| crystal | symmetry | system | lab value | theory | remark | computed band gap [eV] |
|---|---|---|---|---|---|---|
| ScOBr (scandium oxybromide) | Pmmn, orthorhombic | - | - | HISS | - | 5.52 |
| W2PbBaO6 | Fm-3m, cubic | - | - | HSE06 | - | 0.00 |
| PtCo3 | Pm-3m, cubic | - | - | WC | - | 0.00 |
| YPtSb (yttrium platinum antimonide) | F-43m, cubic | - | band gap 0.16 eV (high-temperature resistivity) | sX-LDA | - | 0.32 |
| Nb2SrBaO6 | Fm-3m, cubic | - | - | HISS | - | 0.00 |
| GaInSe3 | Cc, monoclinic | - | - | HSE06 | - | 1.79 |
| VF5 (vanadium pentafluoride) | P4/n, tetragonal | at p = 6 GPa | - | MS-PBEl | - | 3.70 |
| CoPtNi2N | P4/mmm | - | - | rev-vdW-DF2+SOC | not the ground state | 0.00 |
| InAlSi2S6 | Cm, monoclinic | uniaxial strain ∥ [100]: +1.2% | - | MVS | - | 1.60 |
| Pt3Co | C2/m, monoclinic | - | - | mBEEF | - | 0.00 |
| Cd3ZnRhSc | R3m, rhombohedral | - | - | HSE06 | doubtful: the gap is so narrow that the bands may be crossed or inverted | 0.09 |
| In4AuCuSc6 | I4/mmm, tetragonal | -1.5% (001) biaxial strain | - | HSE06 | - | 0.00 |
| Sc4PS4 | I4/m, tetragonal | - | - | HSE06 | - | 0.00 |
| AlNbO4 (aluminum niobate) | F-43m, cubic | at p = 8 GPa | - | HSE06 | - | 6.66 |
| Al2CuAgO4 | P-6m2, hexagonal | -0.5% (0001) biaxial strain | - | r²SCAN+rVV10 | - | 1.31 |
| Cu3Rb2KAsP | R3m, rhombohedral | - | - | HSE06 | - | 2.07 |
| Al6CuAgBa2 | R-3m, rhombohedral | - | - | HSE06 | - | 0.00 |
| PtScLi | P21/m, monoclinic | - | - | LDA | - | 0.00 |
| Ga6AuLa | P4/mmm, tetragonal | - | - | HSE03 | - | 0.00 |
| TaCa2NaO5 | Immm, orthorhombic | - | - | LDA | - | 3.07 |
| Sr2AgAuO4 | C2/m | +1% biaxial strain in the (100) plane, other dimensions held | - | HSE06 | - | 1.94 |
| Hg2Cu4SiGeS8 | Pm, monoclinic | - | - | HSE06 | - | 1.46 |
| ZnHgCdSe3 | P3m1, trigonal | - | - | M08-HX | - | 3.37 |
| Al2Ga2N3P | P3m1, trigonal | +1.6% biaxial strain in (0001), no Poisson relaxation | - | HSE06 | - | 0.00 |
| HfTiN2O | I4mm | - | - | WC | - | 0.96 |
| AlTi3N2 | P63/mmc, hexagonal | at the lattice parameters of Ti3GaN2 | - | AM05 | - | 0.00 |
| B4PAsSb2 | Amm2, orthorhombic | +1.5% (010) biaxial strain | - | HSE06 | - | 1.24 |
| Mg2ZnO3 | Immm | - | - | TASK | - | 2.75 |
| CuAuSc | Cmcm, orthorhombic | at the lattice parameters of ScNiCu | - | HSE06 | - | 0.00 |
| CdBeO2 | I-42d, tetragonal | at p = 4.5 GPa | - | HSE06 | - | 3.00 |
| HgAs2 | P-3m1 | - | - | HISS+SOC | - | 0.00 |
| Al2CuIr | P4/mmm, tetragonal | - | - | HSEsol | - | 0.00 |